Computed values

r²SCAN run on Bi2Fe4O9 in Pbam finished: formation energy = -1.6 eV per atom
CAM-B3LYP run on bowieite (Rh2S3), structure relaxed at the r²SCAN level finished: calculated band gap = 3.7 eV [lab value: band gap 0.8 eV (300 K, thermal activation)]
evGW0 run on monoclinic GaTe, geometry from r2SCAN plus rVV10 nonlocal correlation finished: calculated band gap = 2.0 eV [lab value: band gap 1.8 eV (layered, 0 K)]
r²SCAN+D3 run on fluorite-type SrCl2 finished: highest phonon at Γ with LO-TO splitting = 232 cm⁻¹, LO phonon at Γ = 232 cm⁻¹ [lab value: zone-centre LO phonon 223 cm⁻¹ (fluorite, single crystal, 300 K, infrared reflectivity)]
optB86b-vdW run on AlB2-type MnB2 finished: volume = 8 Å³ per atom [lab value: volume 7.92 Å³/atom (diffraction)]
r²SCAN run on rutile NiF2 in P42/mnm finished: bulk modulus = 129 GPa [lab value: bulk modulus 120.7 GPa (adiabatic)]
r²SCAN+rVV10 run on PdSe in P42/mbc finished: formation energy = -0.4 eV per atom
r²SCAN+rVV10 run on URu2Si2 in I4/mmm finished: lattice constant a = 4.153 Å, lattice constant c = 9.520 Å [lab value: a = 4.13, c = 9.6 Å (diffraction)]
LAK run on rock salt AgBr in Fm-3m finished: TO phonon at Γ = 74.4 cm⁻¹ [lab value: zone-centre TO phonon 79.6 cm⁻¹ (rock-salt)]
r²SCAN run on CdTe finished: calculated least direct gap = 1.16 eV [lab value: band gap 1.5 eV (bulk)]
rev-vdW-DF2 run on Mo3Sb7 in Im-3m finished: volume = 22 Å³ per atom
optB86b-vdW run on CuAu-I-type MnPt finished: formation energy = -0.5 eV per atom
revPBE+D3 run on Ba3Bi2TeO9 in P-3c1 finished: formation energy = -1.9 eV per atom
PBE run on Co2SiO4 in Pnma finished: spin moment of Co = 2.45 μB [lab value: ordered moment 3.87 μB (single crystal, for Co, 2.5 K, Co1 (4a) site, neutron diffraction)]
B3LYP run on 1T-FeI2 (remark: it relaxed far from the starting structure; in its own antiferromagnetic order) finished: net magnetic moment = 0.0 μB per atom
r²SCAN0 run on Li3NiCoMnO6 in C2 finished: formation energy = -2.0 eV per atom
r²SCAN+D3 run on B1 NaF finished: static dielectric constant = 4 [lab value: static permittivity 5.08 (298 K)]
PET-OMat (a learned potential that was trained on PBE), at its own relaxed structure and not DFT's run on LuAu2 in I4/mmm finished: formation energy = -0.9 eV per atom
PBE+U run on γ(H)-Bi2MoO6 finished: volume = 16 Å³ per atom [lab value: Bi2MoO6 (Pca21): volume 13.62 Å³/atom (diffraction)]
r²SCAN run on α-SrTa2O6 finished: formation energy = -3.3 eV per atom
PBEsol run on Rb4Ge(P2S6)2 in C2/c finished: formation energy = -0.7 eV per atom
r²SCANh run on cubic Lu2O3 finished: elastic constant C33 = 252 GPa, elastic constant C44 = 85.2 GPa, elastic constant C66 = 85.2 GPa
MS2 run on Zr2InC MAX phase finished: formation energy = -0.8 eV per atom
G0W0@PBE run on Rb3Sb2Br9 in P-3m1, geometry from r2SCAN plus rVV10 nonlocal correlation finished: calculated band gap = 3.0 eV [lab value: optical gap 2.48 eV]